Simulation summary

Compound, Symmetry, Theory, Remark, ω_max(Γ) [1/cm], expt.
lithium beryllium silicate, "I-4, No. 82", r²SCAN, without LO-TO splitting, 904, -
Y2PtSe2, "R-3m, No. 166", r2SCAN+rVV10, without LO-TO splitting, 214, -
Sr5Ta4O15, "P-3c1, No. 165", r²SCAN, without LO-TO splitting, 876, -
TlI5, "P-1, No. 2", r2SCAN+rVV10, without LO-TO splitting, 171, -
Bi2Hg3Se2Cl8, "C2/m, No. 12", r²SCAN, without LO-TO splitting, 259, -
CsTlO2, "C2/c, No. 15", r²SCAN, without LO-TO splitting, 585, -
K2LiTlF6, "Fm-3m, No. 225", r²SCAN, without LO-TO splitting, 502, -
HgBF4, "C2/m, No. 12", HSE06, without LO-TO splitting, 1116, -
NaLiWO4, "Imma, No. 74", r²SCAN, without LO-TO splitting, 942, -
Na4Si5O12, "Ima2, No. 46", r2SCAN+rVV10, without LO-TO splitting, 1256, -
LuOAt, "Pmmn, No. 59", r2SCAN+D4, without LO-TO splitting, 526, -
Li2YIO6, "R-3, No. 148", r²SCAN, without LO-TO splitting, 763, -
calcium phosphide, "Pnma, No. 62", r2SCAN+rVV10, without LO-TO splitting, 327, -
LaThTaO6, "P321, No. 150", r²SCAN, without LO-TO splitting, 748, -
Sr2ScTaO6, I4/m, r²SCAN, without LO-TO splitting, 841, -
Be(N3)Cl, "C2/m, No. 12", r2SCAN+rVV10, without LO-TO splitting, 2279, -
CsBi2ClF6, Cmcm, r2SCAN+rVV10, without LO-TO splitting, 495, -
CuVO3, "Fmmm, No. 69", r2SCAN+rVV10, without LO-TO splitting, 956, -
Sb2Se2S, "P2_1/m, No. 11", r²SCAN, without LO-TO splitting, 332, -
demicheleite-(Cl) (BiSCl), Pnma, r2SCAN+rVV10, without LO-TO splitting, 298, -
LiBiSn2Te4, C2/m, r2SCAN+rVV10, without LO-TO splitting, 192, -
Bi2HgSe2Br4, "P2_1/c, No. 14", PBEsol, without LO-TO splitting, 237, -
Ca4MgSi2N6, "C2/m, No. 12", r²SCAN, without LO-TO splitting, 891, -
KBeBr3, "Immm, No. 71", r2SCAN+rVV10, without LO-TO splitting, 573, -
Ca2GaGeN, "P2_1/m, No. 11", r²SCAN, without LO-TO splitting, 661, -
RbB2F7, "C2, No. 5", r2SCAN+rVV10, without LO-TO splitting, 1231, -
barium hexafluorohafnate, "R-3, No. 148", r²SCAN, without LO-TO splitting, 595, -
thorium nitride fluoride, "R-3m, No. 166", r2SCAN+rVV10, without LO-TO splitting, 560, -
CsBS2, "I4/mcm, No. 140", r2SCAN+rVV10, without LO-TO splitting, 1329, -
Rb6W2MoO12, "C2/m, No. 12", r²SCAN, without LO-TO splitting, 937, -
magnesium sulfide, "P6_3mc, No. 186", r²SCAN, without LO-TO splitting, 402, MgS (Fm-3m): highest zone-centre phonon = 240 cm⁻¹ (infrared spectroscopy)
LaTaSiO6, "P312, No. 149", r²SCAN, without LO-TO splitting, 792, -